First-principles data

InTaN2O in C2/m, at 12 GPa by HSE06@PBE => theoretical smallest direct gap 1.934 eV
h-BN in P63/mmc, +0.75% biaxial strain in the (0001) plane by GGA-PBE => theoretical band gap 3.46 eV; vs observed: unstrained BN (hexagonal, P63/mmc): band gap = 5.9 eV
stishovite (SiO₂), pressurized to 5 GPa by rigid-ion Morse (force field) => volume 8.2 Å³/atom; vs observed: SiO2 (P42/mnm) at ambient pressure: volume = 7.79 Å³/atom (diffraction)
Al₃P₂As in P3m1, #156, +2.25% biaxial (10-10) strain at constant perpendicular cell length by PET-MAD-S 1.6 (machine-learned potential) => lowest optical phonon at the zone centre (negative if imaginary) 82.33 cm⁻¹
Ta-Mo compound TaMo in Cmmm, #65, (100) plane strained biaxially by +1.5% by EAM (force field) => energy relative to the unstrained cell 7.584 meV/atom, mean in-plane stress, positive in tension 4.838 GPa
rubidium lithium magnesium fluoride RbLiMgF₄ in P4/mmm, #123, pressurized to 2 GPa by WC (remark: doubtful) => hole mass (harmonic mean over directions) 3.549 m_e
MnPtCuNi5 in Pmmm by GGA-PBE => net magnetic moment 0.71 μB/atom
Fe-Co-Pd compound FeCoPd₂ in Fm-3m, #225 by PET-OMat-S (machine-learned potential) => formation energy 0.11 eV/atom
ZrNb₃C₂N₂ in P-3m1, #164, P-3m1 ordering, 12% unlike pairs by GGA-PBEsol => volume 11.0 Å³/atom
Ti-Co-Ga compound TiCo₂Ga in P4/mmm, #123 by MACE-MPA-0 (machine-learned potential) => volume 12.4 Å³/atom; vs observed: TiCo2Ga (Fm-3m): volume = 12.50 Å³/atom (diffraction)
TiO2-II in Pbcn, -0.8% uniaxial strain along [001] by GGA-PBE => lattice constant a 4.597 Å, lattice constant b 5.587 Å, lattice constant c 4.891 Å, density 4.222 g/cm³, mean distance to the nearest neighbour 1.878 Å, shortest distance from Ti to its first shell of neighbours 1.878 Å; vs observed: TiO2 (Pbcn): a = 4.531, b = 5.501, c = 4.906 Å (powder, on the paper's own axes); unstrained TiO2 (columbite TiO2-II, Pbcn): density = 4.33 g/cm³
Bi₄P₂Te₅Se in P3m1, #156, (10-10) plane strained biaxially by -2% by MACE-MPA-0 (machine-learned potential) => volume 31.9 Å³/atom
niobium arsenide NbAs in I4₁md, #109, constrained to the NbP lattice by r²SCAN => bulk modulus 257 GPa; vs observed: NbAs (tetragonal, I41md): bulk modulus = 180 GPa (high-pressure XRD)
Hf₂ZrSe₅Te in Cm, #8, (100) plane strained biaxially by +1.5% by PBE+D3(BJ) => volume 25.6 Å³/atom
Hg₂PCl in R3m, #160, constrained to the Hg₂AsCl lattice by GGA-PBE => mean distance to the nearest neighbour 2.613 Å, mean distance from the P site to its 4 nearest neighbours 2.584 Å
In4S3Te3 in Cm, -2% biaxial strain in the (100) plane by PBE+D3(BJ) => longest distance from S to its first shell of neighbours 2.682 Å, strain normal to the (100) plane 2.013 %